formula & symmetry & case & theory & calculated minimum direct band gap [eV] & experiment \\
\hline
monoclinic ordered MgS₀.₂₅Se₀.₇₅ & Cm, no. 8 & - & hybrid DFT (HSE06) & 3.693 & - \\
rhombohedral ordered SnGe₁.₅Si₀.₅N₄ & R3m, no. 160 & - & r2SCANh & 2.735 & - \\
orthorhombic Ba₂SrO₃ & Cmcm, no. 63 & - & TM & 2.540 & - \\
orthorhombic Rb₄Li₂BiSb & Amm2, no. 38 & uniaxially strained by +3% along [001], zero transverse strain & GW (G0W0@r2SCAN) & 1.484 & - \\
rhombohedral ordered Ga₀.₂Al₀.₈N & R3m, no. 160 & - & DFT-PBEsol & 3.125 & - \\
RbBiTe2 & R-3m & - & DFT (r2SCAN) & 1.579 & - \\
triclinic Na₂LiInBr₂Cl₄ & P1, no. 1 & uniaxially strained by +1.6% along [100], zero transverse strain & hybrid DFT (HSE06) & 4.631 & - \\
3R-MoSe2 & R3m & +1.2% biaxial strain in the (0001) plane & HSE06+D3(BJ) & 1.772 & unstrained MoSe2 (P63/mmc): smallest direct gap 1.42 eV (bulk) \\
herzenbergite (SnS) & - & at a pressure of 1.5 GPa & GLLB-SC & 1.551 & SnS (alpha-SnS, orthorhombic Pnma) at ambient pressure: smallest direct gap 1.39 eV (single crystal, 27 K, spectroscopic ellipsometry) \\
trigonal ordered Mg₀.₁₂₅Zn₀.₈₇₅S₀.₆₂₅Se₀.₃₇₅ & P3m1, no. 156 & - & AM05 & 1.551 & - \\
rhombohedral Zr₃SeS₅ & R3, no. 146 & - & HSE06+D3 & 2.132 & - \\
half-Heusler TaIrSn & - & - & DFT (r2SCAN) & 1.861 & smallest direct gap 2.4 eV (powder, diffuse reflectance) \\
half-Heusler HfPtGe & - & +1.2% axial strain in the [001] direction & DFT-PBEsol & 1.289 & - \\
tetragonal CdAs₂ & I4₁22, no. 98 & -1.6% axial strain in the [110] direction & TASK & 1.731 & - \\
trigonal Ca₂CdO₃ & P-3m1, no. 164 & lattice parameters set to Sr₂CdO₃ values & DFT (r2SCAN) & 2.402 & - \\
tetragonal Zn₂InPN₄ & I-4, no. 82 & lattice parameters set to Zn₂GaPN₄ values & optB86b-vdW+U & 2.549 & - \\
trigonal ordered Rb₀.₅K₀.₅Se₀.₅S₀.₅ & P3m1, no. 156 & lattice parameters set to CsKSeS values & r2SCAN50 & 4.656 & - \\
half-Heusler NbIrSn & - & - & WC & 1.048 & - \\
tetragonal Li₂ZnGeS₄ & I-42m, no. 121 & - & hybrid DFT (HSE06) & 3.385 & Li2ZnGeS4 (β, monoclinic, Pc): band gap 3.49 eV \\
triclinic Li₂ScTlS₂Se₂ & P1, no. 1 & -1.5% axial strain in the [010] direction & v2-sregTM & 2.111 & - \\
trigonal La₂O₃ & P-3m1, no. 164 & at a pressure of 8 GPa & PBEsol+SOC & 3.842 & La2O3 (C-form, Ia-3): optical gap 5.6 eV (film, onset of strong absorption, UV absorption edge) \\
rhombohedral Ti₂Ge₅C₇ & R3m, no. 160 & under biaxial strain of -2.4% in the (0001) plane & WC & 1.289 & - \\
NaInGeO4 & I-4 & - & GW (G0W0@HSE06) & 5.492 & - \\
monoclinic BaHfAs₂O₈ & C2/m, no. 12 & - & HSE12+SOC & 6.763 & - \\
trigonal ordered Ge₀.₁₂₅Si₀.₈₇₅ & P3m1, no. 156 & under biaxial strain of -0.5% in the (10-10) plane & TASK & 1.592 & - \\
rhombohedral SrLa₂PbO₆ & R-3, no. 148 & lattice parameters set to SrLa₂SnO₆ values & DFT (r2SCAN) & 3.939 & - \\
cubic NaAg₃SiSe₄ & P-43m, no. 215 & - & SCAN & 0.942 & - \\
orthorhombic HfPbO₄ & Pmmm, no. 47 & - & mBJ & 1.580 & - \\
tetragonal MgB₂GeN₄ & I-42m, no. 121 & uniaxially strained by +2.4% along [100], zero transverse strain & HISS & 5.123 & - \\
trigonal Ca₂GeSe₃ & P-3m1, no. 164 & lattice parameters set to Ca₂SnSe₃ values & OFR2 & 1.665 & - \\
YGe2TaO8 & I-4m2 & on the lattice of ScGe2TaO8 & vdW-DF-cx & 3.644 & - \\
rhombohedral CaAl₂B₂O₇ & R32, no. 155 & at a pressure of 2 GPa & hybrid DFT (HSE06) & 6.592 & - \\